Mo (Im-3m), +0.8% biaxial strain in the (110) plane | r2SCAN | λ 0.426 | average distance an electron travels between collisions at 300 K 12.94 nm [experiment: Mo (bcc, Im-3m): electron–phonon coupling constant 0.41 (by McMillan's formula, Coulomb pseudopotential taken as 0.13)]
hcp elemental magnesium, -2.4% uniaxial strain along [11-20] | r2SCAN | λ 0.224 | average distance an electron travels between collisions at 300 K 27.29 nm [experiment: unstrained Mg (hcp, P63/mmc): electron–phonon coupling constant 0.29 (tunnelling, proximity tunnel effect)]
AlCWZr (P-3m1) | PBEsol (remark: doubtful) | λ 0.369
NbSbTi2 (Ama2) | PBEsol (remark: doubtful) | λ 1.319 | average distance an electron travels between collisions at 300 K 0.950 nm
B1 tantalum(IV) carbide | r2SCAN (remark: doubtful) | λ 0.984 | average distance an electron travels between collisions at 300 K 3.599 nm [experiment: electron–phonon coupling constant 0.65 (rock salt, powder, by McMillan's formula, specific heat and Tc with McMillan formula)]
AuPdTi6 (Pm-3) | r2SCAN | λ 0.449 | average distance an electron travels between collisions at 300 K 2.793 nm
AgSrZn (Imm2) | r2SCAN | λ 0.386 | average distance an electron travels between collisions at 300 K 6.986 nm
AgCuO2 (Pmna) | PBEsol | λ 0.653 | average distance an electron travels between collisions at 300 K 2.264 nm
AlRu4Ti3 (Pmmm) | PBEsol | λ 0.133 | average distance an electron travels between collisions at 300 K 23.27 nm
CuSnSrZn2 (Imm2) | r2SCAN | λ 0.542 | average distance an electron travels between collisions at 300 K 6.408 nm
ordered Hf0.25Ti0.75 (Cmcm) | PBEsol | λ 0.604 | average distance an electron travels between collisions at 300 K 2.572 nm
TiAl3 (titanium trialuminide) (Pmmm) | PBEsol | λ 0.289 | average distance an electron travels between collisions at 300 K 7.529 nm
ordered W0.375Mo0.625 (C2), on the lattice of Ta3Mo5 | r2SCAN | λ 0.366 | average distance an electron travels between collisions at 300 K 13.25 nm
WRu2Cu (Pmmm) | r2SCAN | λ 0.257 | average distance an electron travels between collisions at 300 K 9.530 nm
Li3Te (Pm-3m) | PBEsol | λ 0.164 | average distance an electron travels between collisions at 300 K 19.05 nm
RuCu3 (Pm-3m) | r2SCAN | λ 0.390 | average distance an electron travels between collisions at 300 K 4.361 nm